Task: estimate the BEEF-vdW result for NiNbSi in Pnma, No. 62.
Answer: heat of formation -0.72 eV atom⁻¹

Q: What does GAM give for In2B2PAs3 in Cm, No. 8 (biaxial ε∥ = +0.75%, (010) plane)?
A: The average volume per atom is 20.5 A^3/atom.

Q: What does PBEsol+DMFT give for PtCo2SiGe in Amm2, No. 38 (at p = 4 GPa)?
A: The maximum long-time d-shell magnetic moment in the paramagnetic phase is 0.398 μ_B, the highest instantaneous on-site magnetic moment of the d electrons is 1.439 μ_B and the quasiparticle mass enhancement 1/Z is 1.680.

Q: What does r²SCAN give for Sn2Zn3RhLa3 in P-62m, No. 189?
A: The D(E) averaged from about 0.2 eV below to about 0.2 eV above EF is 0.365 states/eV per atom.

Task: estimate the PBEsol result for orthorhombic NiGe in Pnma (-1% biaxial strain in the (001) plane).
Answer: average volume per atom 13.0 A^3/atom
Experiment gives unstrained NiGe (Pnma) a volume of 13.40 Å³/atom (diffraction).

Task: estimate the rVV10 result for Ge2H12B2N2 in P21/c, No. 14.
Answer: average volume per atom 9.6 A^3/atom

Task: estimate the PBEsol result for MnHf4 in Ibam, No. 72.
Answer: total magnetic moment per atom 0.12 μB per atom

Task: estimate the PBEsol result for W5Ti in C2/m, No. 12.
Answer: average volume per atom 15.6 A^3/atom

Q: What does rVV10 give for Pd3V in P63/mmc, No. 194 ((0001) biaxial strain, ε∥ = +1.5%, ε⊥ = 0)?
A: The total magnetic moment per atom is 0.29 μB per atom.

Task: estimate the r²SCAN result for AlNi12Sb3 in P4/mmm, No. 123.
Answer: D(E) averaged from about 0.4 eV below to about 0.4 eV above EF 0.670 states/eV per atom, Hill-averaged shear modulus GH 84.41 GPa, Hill-averaged Young's modulus 220.8 GPa, C11 289.4 GPa, C12 137.6 GPa and C13 150.5 GPa

Q: What does PBEsol give for Ca2Pb3O8 in C2/m?
A: The average volume per atom is 15.2 A^3/atom.

Q: What does PBEsol give for Lu2S3 in Pnma (-1% uniaxial strain along [001])?
A: The electron effective mass m* is 0.38 m_e.

Task: estimate the LDA result for Co2Ge3 in C2/c.
Answer: D(E) averaged from about 0.2 eV below to about 0.2 eV above EF 0.468 states/eV per atom

Q: What does r²SCAN give for Pd2Ni2GeTi in P4mm, No. 99?
A: The average volume per atom is 13.9 A^3/atom.

Task: estimate the evGW0@PBEsol result for Sn3Si2GeN8 in Cm, No. 8 (at p = 2.5 GPa).
Answer: calculated bandgap 2.22 eV

Task: estimate the PBEsol+DMFT result for MoTa3N2 in P3m1, No. 156 (biaxial ε∥ = +1.5%, (0001) plane).
Answer: maximum long-time d-shell magnetic moment in the paramagnetic phase 0.126 μ_B, highest instantaneous on-site magnetic moment of the d electrons 1.778 μ_B and quasiparticle mass enhancement 1/Z 1.059